Simulation summary

optB88-vdW predicts that a neutral Ba vacancy in Ba4 Sb3 (space group I-43d, No. 220) (28-atom cell, Ba-rich growth conditions) (remark: doubtful: it includes the strain energy of another functional's geometry) has an E_f of 3.7 eV.
DFT (r2SCAN) gives a neutral F vacancy (site 4 of 4) in Ge2OF4 (space group Cc) (28-atom cell) (remark: doubtful: the result may have an error that comes from the set-up or the analysis) a maximum local spin moment of 0.065 μ_B.
DFT-PBEsol predicts that the (001) Ge2 Ir1 Pt1 surface (space group P2₁/m, No. 11) (slab thickness = 6.2 Å) has a surface energy of 1.5 J m⁻².
SevenNet-0+D3(BJ) (machine-learned potential) predicts that a S-on-Br substitution in rock-salt rubidium bromide (substituted fraction x = 1/16) has a substitution energy E_sub of 2.6 eV.
RS-DDH gives a Pt-on-Ag substitution in chalcopyrite silver aluminium sulfide (substituted fraction x = 1/8) a computed E_LUMO − E_HOMO of 1.776 eV, a total magnetic moment per cell of 1 μ_B and a maximum local spin moment of 0.571 μ_B.
DFT-PBEsol gives Ba2Ag (space group I4/mmm) an atomic volume of 40 A^3/atom.
EAM (force field) gives Co2 Cu1 Zr3 (space group P4/mmm, No. 123) an atomic volume of 16 A^3/atom.
hybrid DFT (HSE06) predicts that Ag1 Au1 In2 Ni1 (space group P3m1, No. 156) has a computed E_gap of 0.0 eV.
r2SCAN+rVV10 gives the (001) In2 O5 Sn1 surface (space group Cmcm, No. 63) (slab thickness = 15.7 Å) a valence band maximum below the vacuum level of 7.0 eV.
rev-vdW-DF2 gives ordered Sr₁.₇₅Ca₀.₂₅Sb₀.₅As₀.₅ (space group Immm, No. 71) (closely spaced dopants) (remark: doubtful: it includes the strain energy of another functional's geometry) an energy of the pair relative to the two isolated defects of -0.017 eV.
DD-r2SCANH predicts that a neutral Al-on-In antisite defect (site 1 of 3) in Al1 As6 In5 (space group R3, No. 146) (24-atom supercell) has a computed maximum gap around the Fermi energy of 0.962 eV and a computed E_LUMO − E_HOMO of 0.962 eV.
DFT-PBEsol gives TaPd9Ga2 (space group P4/mmm) a N(E) within ~0.4 eV of EF of 0.491 states/eV per atom.
PET-OMAD-S (machine-learned potential) predicts that orthorhombic AGSe has an atomic volume of 24 A^3/atom. As measured, AgGaSe2 (I-42d) has a volume of 24.26 Å³/atom (diffraction).
DFT (LDA) predicts that the (110) Heusler TaNi₂Al surface (slab thickness = 6.3 Å) has a N(E) within ~0.2 eV of EF of 0.942 states/eV per atom.
hybrid DFT (HSE06) predicts that ordered Mg₀.₅Zn₁.₅Pt₃Si (space group R3m, No. 160) (remark: doubtful: it includes the strain energy of another functional's geometry) has an energy relative to the composition-weighted average of Mg₂Pt₃Si and Zn₂Pt₃Si in their R-3m forms of -4.804 meV atom⁻¹.
DFT-PBEsol predicts that Pt1 S3 Se3 Sn2 (space group P3m1, No. 156) has a computed maximum gap around the Fermi energy of 0.265 eV and a computed E_LUMO − E_HOMO of 0.265 eV.